DFT results

Task: estimate the SOGGA result for a (112̄0)-oriented surface of yttrium scandium nitride (Y₂ScN₃) (space group P3̄m1, trigonal) (slab thickness = 10.0 Å).
Answer: computed band gap 0.58 eV

Q: What does HSE06 give for lanthanum iridium germanide (LaIr₄Ge₆) (space group I4̄2m, tetragonal)?
A: The computed band gap is 0.00 eV.

Task: estimate the HSE06 result for Pb₃S₂I₂ (space group C2/m, monoclinic).
Answer: computed band gap 2.09 eV

Task: estimate the HISS result for a (010)-oriented surface of FeSbSe (space group P2₁/c, monoclinic) (slab thickness = 9.0 Å).
Answer: computed band gap 0.42 eV

Task: estimate the HISS+SOC result for a (100)-oriented surface of In₂SnTeO₈ (space group Cmmm, orthorhombic) (slab thickness = 10.0 Å) (remark: doubtful: the gap is so narrow that the bands may be crossed or inverted).
Answer: computed band gap 0.12 eV

Task: estimate the HSE06 result for a (110)-oriented surface of TiTaMo₂ intermetallic (space group P4mm, tetragonal) (slab thickness = 8.9 Å).
Answer: computed band gap 0.00 eV

Q: What does N12-SX give for a 2D form of TeO₃ (tellurium trioxide) (space group C2/m, monoclinic) (1L nanosheet)?
A: The computed band gap is 4.66 eV.
In the lab, bulk TeO3 (R-3c) shows a band gap of 3.1 eV (reanalysis of a published diffuse reflectance spectrum).

Q: What does SCC-DFTB (tight binding) give for Ag (silver)?
A: The computed band gap is 0.00 eV.
In experiments on it, the band gap is 0 eV (a metal, no gap).

Task: estimate the WC result for the (010) surface of NiCu2Al2 (space group Cm) (3.5 Å film).
Answer: computed band gap 0.00 eV

Task: estimate the HSEsol result for the (010) surface of LaPTe (space group Pnma) (4.0 Å film).
Answer: computed band gap 1.18 eV

Task: estimate the HSE06 result for a (112̄0)-oriented surface of barium copper selenide (BaCu₂Se₂) (space group P3̄m1, trigonal) (slab thickness = 6.3 Å).
Answer: computed band gap 1.94 eV
Measurements on BaCu2Se2 (Pnma) find an optical gap of 1.8 eV (roughly, at room temperature, by optical transmission and diffuse reflectance, on a polycrystal).

Q: What does HISS give for a (110)-oriented surface of Hf₃RuPd₂ intermetallic (space group P4/mmm, tetragonal) (slab thickness = 9.0 Å)?
A: The computed band gap is 0.00 eV.

Task: estimate the HISS+SOC result for a slab model of the (112̄0) surface of cesium potassium gold arsenide (Cs₃K₂AuAs₂) (film thickness ~9 Å, plane indexed on the ordered lattice).
Answer: computed band gap 0.61 eV

Task: estimate the vdW-DF result for the (101) surface of Ta3WMo2 (space group P4/mmm) (9.1 Å film).
Answer: computed band gap 0.00 eV

Task: estimate the HSE06+D3 result for a 2D form of zirconium tin selenide (ZrSn₂Se₆) (space group R3̄, rhombohedral) (N = 3 layers).
Answer: computed band gap 1.06 eV

Q: What does PBEsol give for PbSO (space group P2₁3, cubic)?
A: The computed band gap is 0.00 eV.